According to r²SCAN+rVV10, the rubidium palladium nickel sulfide Rb4Pd3Ni3S8 (space group C2, monoclinic) (ε_biax = +2% in the (001) plane, all other strains zero) has an energy relative to the unstrained cell of 3.769 meV/atom and a mean in-plane stress, positive in tension of 1.242 GPa.
According to LAK, the barium bismuth niobium oxide Ba2BiNbO6 (space group P4/mmm, tetragonal) (remark: doubtful: it includes the strain energy of another functional's geometry) has an energy of formation of -2.56 eV per atom.
According to SevenNet-l3i5 (machine-learned potential), the aluminum silver copper chloride Al2AgCuCl8 (space group P-4, tetragonal) has an elastic constant C44 of 4.56 GPa.
According to PBEsol, ZnSiAs2 (space group R3m) has a calculated band gap of 0.00 eV. Experimentally, ZnSiAs2 (chalcopyrite, I-42d) has a band gap of 1.7 eV (300 K, direct).
At the PBEsol+D3(BJ) level, the potassium tin sulfide K4SnS4 (space group P-43m, cubic) ((001) biaxial strain, ε = -0.75%) shows a volume of 27.5 Å³ per atom.
At the PBE level, RbAlO2 (rubidium aluminate) (space group Fd-3m, cubic) (ε_biax = +3% in the (110) plane, all other strains zero) shows a mean in-plane stress, positive in tension of 5.815 GPa.
According to SevenNet-l3i5 (machine-learned potential), CoSi2 (cobalt disilicide) (space group P6/mmm, hexagonal) has an energy of formation of 0.17 eV per atom. Experimentally, CoSi2 (Fm-3m) has a formation enthalpy of -98.7 kJ/mol (powder, 298 K, Knudsen effusion mass spectrometry).
According to PBE, ZnGeN2 (zinc germanium dinitride) (space group P3m1, trigonal) has a volume of 11.9 Å³ per atom. Experimentally, ZnGeN2 (Pna21) has a volume of 11.40 Å³/atom (diffraction).
According to PBEsol, AlTaO4 (aluminum orthotantalate) (space group I41md, tetragonal) has a volume of 10.3 Å³ per atom. Experimentally, AlTaO4 (C2/m) has a volume of 11.73 Å³/atom (diffraction).
According to rSCAN, rock-salt vanadium(IV) carbide (space group Fm-3m, cubic) has an energy of formation of -0.59 eV per atom. In the lab, it shows a formation enthalpy of -101 kJ/mol, or -0.523 eV/atom (298 K).
According to PBE, Cu3Au-type Pb3Na has a Poisson's ratio (Hill average) of 0.343, a longitudinal speed of sound in a polycrystal of 2.346 km/s, a transverse speed of sound in a polycrystal of 1.147 km/s and an elastic Debye temperature of 123.2 K.
At the PBE+D3(BJ) level, melonite (nickel ditelluride) ((0001) biaxial strain, ε = -2%) shows a mean Fermi velocity of 6.492 10⁵ m/s, an energy relative to the unstrained cell of 7.797 meV/atom and a mean in-plane stress, positive in tension of -2.878 GPa.